Calculated properties

Task: estimate the SevenNet-0 (machine-learned potential) result for ferroelectric LiNbO3 (R3c).
Answer: average volume per atom 11.1 Å³/atom
As measured, it has a volume of 10.62 Å³/atom (diffraction).

Q: What does PBE give for Hf$_{3}$Zr$_{3}$Al$_{2}$N$_{2}$ (hafnium zirconium aluminum nitride) (No. 38) (+3.6% biaxial strain parallel to (100), zero out-of-plane strain)?
A: The near-Fermi-level density of states (DOS, window half-width ≈ 0.2 eV) is 0.519 states/eV per atom.

Task: estimate the PBEsol result for Zn2SSe (P3m1) (-1.5% biaxial strain in the (0001) plane).
Answer: average volume per atom 20.4 Å³/atom

Task: estimate the PBE+D3(BJ) result for 1T-titanium(IV) telluride (uniaxial strain ε = +2.4% along [1$\bar{1}$00]).
Answer: average volume per atom 25.4 Å³/atom
In the lab, unstrained TiTe2 (P-3m1) shows a volume of 26.76 Å³/atom (diffraction).

Task: estimate the HSE03 result for Al$_{4}$SbN$_{3}$ (No. 8).
Answer: calculated band gap 0.00 eV

Task: estimate the PBE result for hexagonal molybdenum monophosphide (+2% isotropic strain within the (0001) plane).
Answer: average volume per atom 15.0 Å³/atom
Measurements on unstrained MoP (P-6m2) find a volume of 14.35 Å³/atom (diffraction).

Task: estimate the PBE0@PBE result for Rb$_{2}$SBr$_{3}$I$_{3}$ (No. 160) (under +4.5% shear between [0001] and [1$\bar{1}$00]).
Answer: calculated band gap 2.13 eV

Task: estimate the LDA result for HfTiSe$_{4}$ (hafnium titanium selenide) (No. 65).
Answer: near-Fermi-level density of states (DOS, window half-width ≈ 0.2 eV) 0.162 states/eV per atom

Q: What does PBE+D3 give for intermetallic Cd$_{4}$Sn$_{3}$Pb (No. 121) (remark: doubtful: it includes the strain energy of another functional's geometry)?
A: The ΔH$_{f}$ is 0.08 eV atom⁻¹.

Task: estimate the MACE-MPA-0 (machine-learned potential) result for nickel trialuminide (No. 139).
Answer: average volume per atom 13.9 Å³/atom

Q: What does PBEsol give for a two-dimensional (2D) nanosheet of CaZnCl$_{4}$ (calcium zinc chloride)?
A: The lattice constant a is 3.763 angstrom, the cell length b is 6.574 angstrom, the mean nearest-neighbour distance is 2.506 angstrom and the vertical height h between the lowest and highest atoms is 2.833 angstrom.

Q: What does PBE+D3(BJ) give for intermetallic CuIn (No. 156)?
A: The average volume per atom is 18.1 Å³/atom.

Task: estimate the PBEsol result for Ta$_{2}$VO$_{6}$ (tantalum vanadium oxide) (No. 136) (magnetic moments reversed on every other (001) plane).
Answer: average volume per atom 11.3 Å³/atom
As measured, Ta2VO6 (P42/mnm) has a volume of 11.05 Å³/atom (diffraction).

Task: estimate the rev-vdW-DF2 result for MnNbBr$_{6}$ (manganese niobium bromide) (No. 162).
Answer: calculated band gap 0.00 eV

Task: estimate the PBE result for Ni2Cu3Ag3 (P-6m2).
Answer: near-Fermi-level density of states (DOS, window half-width ≈ 0.2 eV) 0.506 states/eV per atom

Q: What does PET-OMat-S (machine-learned potential) give for Zr$_{2}$GeSiS$_{2}$ (No. 115) (-0.8% isotropic strain within the (001) plane)?
A: The strain energy is 1.774 meV atom⁻¹ and the mean biaxial stress (tension positive) is -2.099 GPa.